Calculated properties

According to r2SCAN meta-GGA, Mg5SSeTe3 (R3m) (uniaxially strained by -1.6% along [0001]) has a lattice constant a of 4.398 Å, a unit cell dimension c of 53.07 Å, a crystal density of 3.449 g/cm³, an average nearest-neighbor distance ⟨d_NN⟩ of 2.618 Å, a shortest center-to-vertex distance in the S coordination polyhedron of 2.430 Å and a d_max from S to its first coordination shell of 2.604 Å.
According to r2SCAN meta-GGA, InAs (Cmc2_1) has a lattice constant a of 4.314 Å, a b of 7.461 Å, a unit cell dimension c of 7.083 Å, a crystal density of 5.528 g/cm³, an average nearest-neighbor distance ⟨d_NN⟩ of 2.643 Å and a mean bond length at the As site for 4-fold coordination of 2.645 Å. Experiment gives InAs (F-43m) a density of 5.66 g/cm³ (given as specific gravity).
At the r2SCAN meta-GGA level, SnAuSb (F-43m) shows a lattice constant a of 6.788 Å, a crystal density of 9.288 g/cm³ and an average nearest-neighbor distance ⟨d_NN⟩ of 2.940 Å.
At the r2SCAN meta-GGA level, KLaS2 (R-3m) (-3% uniaxial strain along [1-100]) shows a lattice constant a of 4.204 Å, a unit cell dimension c of 22.15 Å, a crystal density of 3.492 g/cm³, an average nearest-neighbor distance ⟨d_NN⟩ of 2.973 Å, a shortest center-to-vertex distance in the S coordination polyhedron of 2.887 Å and a d_max from S to its first coordination shell of 3.257 Å. Experimentally, unstrained KLaS2 (R-3m) has a = 4.265 Å (X-ray diffraction).
At the r2SCAN meta-GGA level, wurtzite MgTe (under biaxial strain of +3% in the (0001) plane) shows a lattice constant a of 4.710 Å, a unit cell dimension c of 7.269 Å, a crystal density of 3.612 g/cm³, an average nearest-neighbor distance ⟨d_NN⟩ of 2.811 Å, a shortest center-to-vertex distance in the Te coordination polyhedron of 2.811 Å and a d_max from Te to its first coordination shell of 2.841 Å. As measured, unstrained MgTe (hexagonal, P63mc) has a density of 3.86 g/cm³. As measured, unstrained MgTe (wurtzite, P63mc) has a = 4.54, c = 7.39 Å (298 K).
According to HSE06 hybrid DFT, AuCuK2O4 (Amm2) (remark: doubtful: two programs disagree under PBEsol) has a lattice constant a of 5.704 Å and a b of 4.465 Å.
At the r2SCAN meta-GGA level, Ca2Rh3Zn (R-3m) shows a lattice constant a of 5.434 Å, a unit cell dimension c of 12.41 Å, a crystal density of 7.133 g/cm³, an average nearest-neighbor distance ⟨d_NN⟩ of 2.738 Å and a mean bond length at the Ca site for 16-fold coordination of 3.149 Å.
At the r2SCAN meta-GGA level, SnTiSr2O6 (C2/m) shows a lattice constant a of 9.726 Å, a b of 5.620 Å, a unit cell dimension c of 5.651 Å, a crystal density of 5.778 g/cm³, an average nearest-neighbor distance ⟨d_NN⟩ of 2.085 Å and a conventional unit-cell parameter β of 125.4 deg.